DFT results

According to HISS, the (001) surface of RhNbO4 (P2/c) (5.1 Å film) (remark: doubtful: it includes the strain energy of another functional's geometry) has a surface energy of 1.50 J/m2.
At the DFT-HSE06 level, GaAlP2 (P2/m, monoclinic) shows a shortest interatomic distance of 2.205 Å.
According to HISS, the (100) surface plane of SrCuSF (P4/nmm, tetragonal) (5.8 Å film) has a computed energy gap of 2.40 eV. In the lab, bulk SrCuSF (P4/nmm) shows a band gap of 3.1 eV.
According to rev-vdW-DF2, a neutral S-on-Te antisite (STe) (site 4 of 6) in Cd8SSeTe6 (R3m, rhombohedral) (48-atom cell, from the pure elements) (remark: doubtful: it includes the strain energy of another functional's geometry) has an E_f of -0.71 eV.
According to DFT-HSE06, the (10-10) surface plane of Ti5Co (P6_3/mmc, hexagonal) (4.7 Å film) has a computed energy gap of 0.00 eV.
According to DFT-PBEsol, a (001) thin film of MgY2Se3 (about 9 Å thick (on the ordered crystal's own axes), with Sc for the outermost Y) has a work function Φ of 2.52 eV.
At the HISS+SOC level, MgRhPdZn (F-43m) shows a density of states within about 0.2 eV of the Fermi energy of 0.183 states/eV per atom and a mean magnitude of the group velocity on the Fermi surface of 9.804 10⁵ m/s.
According to DFT-PBEsol, the (100) surface of BaAuZnGa2 (I-4m2) (9.2 Å film) has a density of states within about 0.2 eV of the Fermi energy of 0.541 states/eV per atom.
At the DFT-r2SCAN level, a neutral vacancy on the Ga sublattice (VGa) (5-fold site) in Sr2MgGa3Sn4 (C222, orthorhombic) (30-atom cell, from the pure elements) shows an E_f of 0.18 eV.
According to RPA@r²SCAN, LiCrCoIO6 (R3, rhombohedral) (remark: doubtful: it includes the strain energy of another functional's geometry) has a formation energy of -1.19 eV/atom.
At the DFT-HSE06 level, a Sc dopant on an Y site (ScY) in YAG (YAG) (1 in 12) shows a lattice parameter a of 11.97 Å, an average nearest-neighbor distance at the 8-coordinate dopant site of 2.303 Å and a change in average atomic volume of -0.644 %.
At the DFT-PBEsol level, the (110) surface plane of Nb2VAu (P4/mmm, tetragonal) (6.8 Å film) shows a surface energy of 2.07 J/m2.
At the DFT-r2SCAN level, a Sb dopant on a Ge site (SbGe) in Mg2AgGeTe4 (I-42m, tetragonal) (1 in 5) shows an energy of substitution of 0.14 eV.
According to DFT-r2SCAN, a neutral vacancy on the O sublattice (VO) (site 3 of 3) in Ag2P2O7 (C2/m, monoclinic) (33-atom cell) has a density of states within about 0.4 eV of the Fermi energy of 0.303 states/eV per atom.
According to DFT-HSE06, a neutral Na self-interstitial (Na(i)) in CsNa2P (Pmmn, orthorhombic) (32-atom cell, from the pure elements) (remark: doubtful: it includes the strain energy of another functional's geometry) has an E_f of 1.50 eV.
At the CAM-B3LYP level, an O dopant on a S site (OS) in Cs2NbSBr5 (I4mm, tetragonal) (1 in 4) shows a computed largest E_g near the Fermi energy of 5.355 eV and a computed energy of the lowest unoccupied state relative to the highest occupied state of 5.355 eV.
At the PBEsol+DMFT level, Sc3RhGaAl2Ge2 (Amm2) shows a maximum long-time d-shell magnetic moment in the paramagnetic phase of 0.034 μB, a largest equal-time local magnetic moment of any d shell of 1.151 μB and a m*/m_band of 1.009.
At the DFT-r2SCAN level, an Al dopant on a Mg site (AlMg) in MgPbSe2 (R3m, rhombohedral) (1 in 7) shows an energy of substitution of 1.57 eV.
At the DFT-PBEsol level, Ba3SrPt4In8 (Cm, monoclinic) shows a ρ_calc of 9.034 g/cc, a mean nearest-neighbor separation of 2.869 Å, a lattice parameter a of 9.023 Å, a unit-cell parameter b of 15.98 Å, a unit-cell parameter c of 6.037 Å and a β angle of the conventional unit cell of 111.8 °.
According to DFT-r2SCAN, a neutral Ca-on-Ba antisite in Ba2Ca2As2O (I4/mmm) (35-atom cell, from the pure elements) has an E_f of 0.22 eV.
According to DFT-PBEsol, YAu2Si2 (I4/mmm, tetragonal) has a density of states within about 0.4 eV of the Fermi energy of 0.249 states/eV per atom.
At the TM level, the (11-20) surface plane of MgScAu2Si2 (P-6m2, hexagonal) (4.2 Å film) shows a density of states within about 0.2 eV of the Fermi energy of 0.660 states/eV per atom.
At the DFT-PBEsol level, a Mo dopant on a Nb site (MoNb) in NbRhCu4 (F-43m, cubic) (1 in 4) shows a density of states within about 0.4 eV of the Fermi energy of 0.482 states/eV per atom.
At the vdW-DF3-opt1 level, the (100) surface of ZrPd2Cu (Pmmn) (9.1 Å film) shows a work function Φ of 4.60 eV.
According to DFT-HSE06, the (110) surface plane of La4CuZn (P4/mmm, tetragonal) (5.2 Å film) has a density of states within about 0.2 eV of the Fermi energy of 0.885 states/eV per atom.
At the DFT-PBEsol level, Y3Pd2 (P4/mbm) shows a density of states within about 0.4 eV of the Fermi energy of 1.012 states/eV per atom.
According to DFT-PBEsol, a Co dopant on a Ca site (Co(Ca)) in CaV2O5 (P2_1/m, monoclinic) (1 in 4) (remark: doubtful: it relaxed to a cell whose proportions differ from the given one's by over 8%) has a total spin magnetic moment of the cell of 2.602 μB and a largest on-site spin moment of 1.701 μB.
At the DFT-HSE06 level, Sb substituting for Zn (site 1 of 4) in Cd2Zn4SeTe5 (P1) (1 in 8) shows an energy of substitution of 2.75 eV.
At the DFT (LDA) level, MnS6F2 (C2/m, monoclinic) (remark: not the ground state) shows a largest on-site spin moment of 4.349 μB.
According to vdW-DF-cx, Fe2Pd3Pt3 (Fmmm) (remark: not the ground state) has a density of states within about 0.4 eV of the Fermi energy of 1.059 states/eV per atom, a near-E_F spin polarization of -43.02 % and a largest on-site spin moment of 3.270 μB.
At the DFT (LDA) level, the (001) surface plane of Zr6N2O (Pnnm, orthorhombic) (19.5 Å film) shows a work function Φ of 3.26 eV.
At the DFT-PBEsol level, the (11-20) surface of YZrP2 (R-3m) (13.3 Å film) shows a surface energy of 1.67 J/m2.